Within PET-OMAD-S (machine-learned potential), Ir7In (space group Fm-3m) is found to have a G_VRH of 188.2 GPa, an E_VRH of 464.5 GPa, an elastic stiffness constant C11 of 480.9 GPa, an elastic stiffness constant C12 of 196.6 GPa, an elastic stiffness constant C44 of 227.0 GPa and a Poisson's ratio (Voigt–Reuss–Hill average) of 0.234. Within TASK, cubic K₃TeO₄F (space group P-43m) is found to have a CBM effective mass of 1.66 m0. orthorhombic MgHgZnSe₃ (space group Imm2) was studied in HSE06, where its crystal density equals 5.564 g cm⁻³, its average nearest-neighbor distance equals 2.544 Å, its cell parameter a equals 4.194 Å, its unit-cell edge length b equals 4.202 Å, its c-axis length equals 17.86 Å and its avg. NN distance at the Se site (4 neighbors) equals 2.575 Å. Within r2SCAN, orthorhombic Nb₂O₅ (space group Pmma) (biaxial ε∥ = +2%, (001) plane) is found to have a computed Eg (direct) of 2.371 eV. When unstrained Nb2O5 (orthorhombic, Pbam) is measured, the band gap is 3.5 eV. Within PBEsol, rhombohedral BaLaPSe (space group R3m) (fixed SrLaPSe cell) is found to have a CBM effective mass of 0.31 m0. Within AM05, monoclinic HfZrTiN₂ (space group Cm) (remark: doubtful: it includes the strain energy of another functional's geometry) is found to have an E_f of -1.57 eV/atom. Within r2SCAN, HfNi7 (space group P-6m2) is found to have a density of states within about 0.2 eV of the Fermi energy of 1.317 states/eV per atom, a DOS spin polarization near EF of -72.96 %, a G_VRH of 62.71 GPa, an E_VRH of 170.3 GPa, an elastic stiffness constant C11 of 286.4 GPa and an elastic stiffness constant C12 of 166.6 GPa. Within PBEsol+DMFT, monoclinic Cr₃Hf₂Ta₃C₈ (space group P2/m) (uniaxial strain ε = +4.5% along [001]) is found to have a largest long-lived d-shell local moment in the paramagnetic state of 1.315 μB, a largest instantaneous d-shell magnetic moment of 2.258 μB and a ratio of the quasiparticle effective mass to the band mass of 2.360. Within PBEsol, rhombohedral C₂Si₅ (space group R3m) is found to have a crystal density of 2.932 g cm⁻³, an average nearest-neighbor distance of 2.025 Å, a cell parameter a of 3.087 Å, a c-axis length of 67.70 Å and an avg. NN distance at the C site (4 neighbors) of 1.858 Å. Within LDA, hexagonal MnTe (space group P6₃/mmc) (remark: not the ground state; doubtful: it relaxed to a cell whose proportions differ from the given one's by over 8%) is found to have an average volume per atom of 16.6 A^3/atom. As measured, MnTe (Fm-3m) has a volume of 26.73 Å³/atom (diffraction). cubic Cs₂LiNF₆ (space group Fm-3m) (3 GPa) was studied in WC, where its computed bandgap energy equals 2.84 eV. SeO2 (space group P42/mbc) (-2.4% uniaxial strain along [100]) was studied in PET-OMat-S+D3(BJ) (machine-learned potential), where its average volume per atom equals 14.9 A^3/atom. When unstrained SeO2 (P42/mbc) is measured, the volume is 14.75 Å³/atom (286 K, diffraction). Within r2SCAN, cubic HfFe₅ (space group F-43m) (biaxial ε∥ = +1%, (001) plane) is found to have a density of states within about 0.2 eV of the Fermi energy of 0.365 states/eV per atom, a DOS spin polarization near EF of -23.98 %, a max. atomic spin moment ms of 3.056 μB, a mL (most magnetic element) of 0.044 μB, an energy relative to the unstrained structure of 2.440 meV per atom and an average of the two in-plane principal stresses (tension taken as positive) of 2.837 GPa. Within r²SCAN+D3(BJ), trigonal HfNbPtS₆ (space group P3m1) (uniaxial strain ε = -1% along [11-20]) is found to have a mean strain normal to the load axis of 0.252 %. Within PET-OMat-S (machine-learned potential), monoclinic Ag₄CuNiSn₂ (space group Pm) (uniaxial strain ε = +0.5% along [100]) is found to have an average volume per atom of 17.6 A^3/atom. Within SevenNet-l3i5 (machine-learned potential), rhombohedral Mg₂GaAl₃O₈ (space group R3m) (biaxial ε∥ = +2.4%, (10-10) plane) is found to have an energy relative to the unstrained structure of 11.71 meV per atom and an average of the two in-plane principal stresses (tension taken as positive) of 7.644 GPa.